HSE06+D3(BJ)-ATM gives V_O⁰ (site 9 of 10) in O5ScSiY [C2] (32-site supercell) a calculated largest gap near EF of 3.904 eV and a calculated E_gap (HOMO-LUMO) of 3.904 eV.
optB88-vdW predicts that GeO4Zr [I41/a] has a calculated band gap of 3.86 eV.
PBE predicts that the (010) surface of VPtNi [Imm2] (5.5 Å film) has a N(E) within ~0.2 eV of EF of 1.732 states/eV per atom.
PBEsol predicts that ordered AlAs0.5Sb0.5(11-20) surface [R3m] (10.6-Å-thick slab) has an electron affinity (EA) of 4.42 eV.
Experimentally, GaN (F-43m) has a C11 of 285 GPa (4.7 K, picosecond acoustics). Experimentally, GaN (F-43m) has a Young's modulus of 293 GPa (film, Berkovich nanoindentation), a C12 of 149 GPa (film, 515 nm, 295 K, surface Brillouin scattering) and a C44 of 157.7 GPa (film, 515 nm, 295 K, surface Brillouin scattering). Experimentally, GaN (P63mc) has a shear modulus of 123 GPa (isotropic average of measured elastic constants). Experimentally, GaN (wurtzite, P63mc) has a Poisson's ratio of 0.23. SevenNet-l3i5 (machine-learned potential) gives zinc-blende GaN [F-43m] a Hill-averaged shear modulus GH of 89.34 GPa, a polycrystalline Young's modulus (Hill) of 229.1 GPa, a C11 of 241.2 GPa, a C12 of 142.1 GPa, a C44 of 132.5 GPa and a Hill-averaged Poisson ratio of 0.282.
r2SCAN gives SnSi2CGe2 [P3m1] a ΔHf of 0.25 eV/atom.
PBE predicts that AsFeSb [Pmn21] has a volume of 17.8 Å³ per atom.
PET-OMAD-S (machine-learned potential) gives the (10-10) surface of TiPdGe [P-62m] (15.1 Å film) a γ_surf of 1.89 J m⁻².
PBE gives a (110) slab of MnFePtCo intermetallic [P4mm] (8.2-Å-thick slab) a magnetic moment per atom of 2.24 μB/atom.
SevenNet-l3i5 (machine-learned potential) gives P_Ge in Ge (substituted fraction x = 1/32) a substitution energy E_sub of 0.08 eV.
WC predicts that AlInNSb [P3m1] (remark: doubtful) has an average Fermi velocity of 4.437 10⁵ m/s.
PBE predicts that the (010) surface of GeSi2N4 [P21/m] (7.4 Å film) has an ionization energy of 5.77 eV.
LDA gives Nb3S3Se4TeW [Cm] a calculated band gap of 0.00 eV.
MACE-MPA-0+D3(BJ) (machine-learned potential) predicts that a neutral W interstitial in WMoSe4 [P-6m2] (24-atom cell, from the pure elements) has a ΔEf of 2.88 eV.
TPSS predicts that the (11-20) surface of BiSb [R3m] (8.8 Å film) has an electron affinity (EA) of 4.14 eV.
PET-OMat-S (machine-learned potential) predicts that zinc-blende CSn [F-43m] has a volume of 16.4 Å³ per atom.
PBE predicts that the (11-20) surface of PbCdSSe [R3m] (6.3 Å film) has an electron affinity (EA) of 3.72 eV.
LDA predicts that Ru_Ti in beta-Cl3Ti (substituted fraction x = 1/6) (remark: doubtful) has a N(E) within ~0.4 eV of EF of 0.525 states/eV per atom.
PBEsol predicts that the (001) surface of Ru [Fm-3m] (16.9 Å film) has a γ_surf of 3.38 J m⁻².
PBEsol gives Ti2Ga [P63/mmc] a N(E) within ~0.2 eV of EF of 1.184 states/eV per atom.
PBE predicts that GeMoSi(110) surface [I4mm] (11.6-Å-thick slab) has an average nearest-neighbor distance ⟨dNN⟩ of 2.580 Å, a geometric slab thickness excluding atomic radii of 9.497 Å and a minimum nearest-neighbour distance of 2.511 Å.
PET-OMat-S+D3(BJ) (machine-learned potential) predicts that ordered CdAs1.5P0.5 [C2] has a volume of 24.1 Å³ per atom.
Experimentally, CdS (P63mc) has a volume of 25.12 Å³/atom (diffraction). Stillinger-Weber (force field) predicts that wurtzite CdS [P63mc] has a volume of 24.8 Å³ per atom.
As measured, Ga0.8Al0.2As (alloy, F-43m) has a band gap of 1.76 eV (film, low temperature, -400 mV bias, photocurrent onset). HSE06@PBE gives ordered Ga0.8Al0.2As(100) surface [I-4] (18.0-Å-thick slab) a calculated direct band gap of 1.600 eV.